1. MgIn2S4 (Imma): HSE06 computed lowest direct bandgap 2.00 eV
2. BaV2O6·H2O (P212121): PBE0 a-axis length 7.394 angstrom, length of lattice vector b 9.001 angstrom, unit cell dimension c 10.101 angstrom
3. La2ZrS5 (Pnma): rev-vdW-DF2 a-axis length 11.413 angstrom, length of lattice vector b 8.233 angstrom, unit cell dimension c 7.374 angstrom; vs experimental value: a = 11.478, b = 8.201, c = 7.38 Å (100 K, diffraction, on the paper's own axes)
4. orthorhombic CuGeO$_{3}$ (No. 51), using the Hubbard-U-corrected r2SCAN-rVV10 structure: r2SCAN+U+rVV10 with independent particles and HSE06's gap, at long wavelengths refractive index 1.89, birefringence magnitude 0.131
5. orthorhombic Re$_{2}$P (No. 62): RPBE a-axis length 5.583 angstrom, length of lattice vector b 2.968 angstrom, unit cell dimension c 10.148 angstrom; vs experimental value: a = 5.54, b = 2.939, c = 10.04 Å (diffraction, on the paper's own axes)
6. half-Heusler CoHfSb: r2SCANh computed band gap E$_{g}$ 1.71 eV
7. rock-salt PbTe, r2SCAN+rVV10 optimized structure: G0W0@r2SCAN computed band gap E$_{g}$ 1.25 eV; vs experimental value: band gap 0.29 eV (bulk)
8. antifluorite Be2B (Fm-3m): revPBE+D3 elastic constant C$_{33}$ 286 GPa, elastic constant C$_{44}$ 148 GPa, elastic constant C$_{66}$ 148 GPa
9. monoclinic B$_{4}$C (No. 8): revPBE longitudinal velocity of sound 14.1 km s⁻¹, transverse sound velocity v$_{t}$ 8.87 km s⁻¹, Debye temperature 1488 K; vs experimental value: B4C (R-3m): transverse speed of sound 8.74 km/s (ceramic, 298 K, hot-pressed, 97% purity, about 99% dense, unstressed, ultrasonic pulse-echo), Debye temperature 1370 K (calorimetric); B4C (rhombohedral, R-3m): longitudinal speed of sound 13780 m/s (300 K, near B4C)
10. D024 Pd$_{3}$Hf: r2SCAN+rVV10 volume per atom 15.6 Å³/atom; vs experimental value: volume 15.57 Å³/atom (diffraction)
11. malayaite (SnCaSiO$_{5}$): optB88-vdW volume per atom 12.4 Å³/atom; vs experimental value: volume 12.17 Å³/atom (diffraction)
12. Cu3SbSe4 (I-42m): B3LYP computed band gap E$_{g}$ 0.43 eV; vs experimental value: band gap 0.31 eV (300 K, reported gaps scatter widely, probably defects, absorption)
13. NaCl-type PrAs: LAK a-axis length 6.175 angstrom; vs experimental value: a = 6.01 Å (NaCl type, 298 K)
14. tetragonal InNaTe$_{2}$ (No. 140), r2SCAN+rVV10 optimized structure: an optimally tuned hybrid with spin-orbit coupling computed band gap E$_{g}$ 1.50 eV
15. rock-salt KF: PET-OMat (a learned potential that was trained on PBE), at its own relaxed structure and not DFT's E$_{f}$ -2.71 eV per atom; vs experimental value: formation enthalpy -2.9466 eV/atom (B1, 298 K)
16. tetragonal WCaO$_{4}$ (No. 88): r2SCAN+D4 static dielectric constant 10.3; vs experimental value: static permittivity 10 (ceramic, microwave frequency, sintered 1150 C)
17. cubic Fe$_{4}$PrP$_{12}$ (No. 204): optB88-vdW (remark: 4f moments left out) site-resolved spin magnetic moment of Fe 0.00 μ_B
18. α-MnSO$_{4}$: MS2 computed lowest direct bandgap 3.40 eV
19. monoclinic Ga$_{3}$CuK$_{2}$Se$_{6}$ (No. 15): PBEsol E$_{f}$ -0.79 eV per atom
20. rhombohedral InO$_{3}$H$_{3}$ (No. 148): LDA a-axis length 11.059 angstrom, unit cell dimension c 6.717 angstrom
21. monoclinic V$_{2}$Ba$_{2}$Te$_{2}$O$_{11}$ (No. 11): HSE06, corrected for spin-orbit coupling computed band gap E$_{g}$ 4.66 eV
22. brownmillerite Co$_{2}$Sr$_{2}$O$_{5}$ (No. 46): LDA volume per atom 12.0 Å³/atom; vs experimental value: volume 13.36 Å³/atom (diffraction)
23. skutterudite IrSb$_{3}$, r²SCAN-relaxed geometry: DD-r2SCANH (remark: without spin–orbit coupling, which may invert its bands) computed band gap E$_{g}$ 0.55 eV
24. cubic Os$_{4}$CeP$_{12}$ (No. 204): RPBE elastic constant C$_{33}$ 329 GPa, elastic constant C$_{44}$ 115 GPa, elastic constant C$_{66}$ 115 GPa